{"compound": "Sb2Se3", "space_group": "Pnma", "method": "PBE+D3(BJ)", "formation enthalpy [eV per atom]": -0.3, "lab value": "formation enthalpy = -127.9 kJ/mol (powder, 298.15 K, direct-synthesis block calorimetry)"}